First-principles data

## TiPd in P4/mmm, (110) surface, 9.9 Å film
r2SCAN+rVV10 results
specific surface energy: 2.31 J m⁻²

## Hf2AgZn2 in P4/mbm
r²SCAN results
electronic density of states near the Fermi level (within about 0.2 eV): 0.572 states/eV per atom

## TaRhAl2 in P4/mmm, no. 123, (110) slab, film thickness 12.4 Å
HSEsol results
remark: doubtful
electronic density of states near the Fermi level (within about 0.2 eV): 0.369 states/eV per atom

## Zr6FeCo5 in Cmmm, no. 65, (010) slab, film thickness 6.7 Å
PBEsol+SOC results
electronic density of states near the Fermi level (within about 0.2 eV): 0.827 states/eV per atom
largest local spin magnetic moment μ_spin: 0.726 μ_B
magnitude of the largest atomic orbital magnetic moment: 0.036 μ_B

## Pd4Au3Al in Fmmm, no. 69
PBEsol results
remark: doubtful: the average over energy may be far from the value at the Fermi level itself, and can even change the other way
electronic density of states near the Fermi level (within about 0.4 eV): 0.324 states/eV per atom

## Sc6MnAs2 in P-62m
HSE06 results
calculated bandgap energy: 0.00 eV

## chalcopyrite-type ZnGeP2, Mg atom occupying a Zn lattice site, 1 out of 8
r2SCAN+SOC results
energy of substitution: -0.26 eV

## Al2B3As3Sb2 in Imm2
PET-MAD-S 1.6 (machine-learned potential) results
Hill shear modulus: 56.06 GPa
Hill-averaged Young's modulus: 138.2 GPa
Poisson's ratio (Hill): 0.232
Vickers hardness HV from an empirical formula: 8.465 GPa
polycrystalline longitudinal elastic wave velocity vl: 5.757 km/s
polycrystalline transverse sound velocity: 3.400 km/s

## MgCr3VS8 in R3m, no. 160, Ti atom occupying a Cr lattice site, 1 out of 6
MACE-MPA-0 (machine-learned potential) results
energy of substitution: -2.05 eV

## delafossite CuAlO2 in R-3m, no. 166, Ru atom occupying an Al lattice site, 1 out of 7
r2SCAN+D3(BJ) results
energy of substitution: 6.52 eV

## Pt2PdF9 in P321, neutral Pt vacancy, 36-atom cell
SG4 results
remark: doubtful: a missing or small moment may come from starting with too little spin, or none
electronic density of states near the Fermi level (within about 0.4 eV): 0.520 states/eV per atom

## L10 AuCu in P4/mmm
LDA results
remark: doubtful: it includes the strain energy of another functional's geometry
enthalpy of formation: -0.04 eV/atom
measured: formation enthalpy = -18 kJ/mol (at 320 K, by liquid tin solution calorimetry)

## Si4C in I4_1/amd, no. 141, As atom occupying a Si lattice site (next to 2 C), 1 out of 40
r2SCAN+SOC results
remark: doubtful: it includes the strain energy of another functional's geometry
energy of substitution: 0.83 eV

## ordered Mn3Al9.5Ga0.5 in Cm, no. 8
HISS results
electronic density of states near the Fermi level (within about 0.4 eV): 0.304 states/eV per atom
DOS spin polarization near EF: -2.09 %
largest local spin magnetic moment μ_spin: 3.376 μ_B

## ZnV2O6 in C2, Mg substituting for Zn, 1 in 4
DD-r2SCANH results
remark: doubtful: this method may have relaxed the cell to another structure than the given one
calculated largest eigenvalue gap in the neighborhood of the Fermi level: 4.888 eV
calculated occupied-unoccupied gap: 4.888 eV
measured: undoped ZnV2O6 (C2/m): band gap = 2.09 eV (powder, diffuse reflectance)

## V3Ga2 in P4/mbm, (100) surface, 9.8 Å film
HSE06 results
calculated bandgap energy: 0.00 eV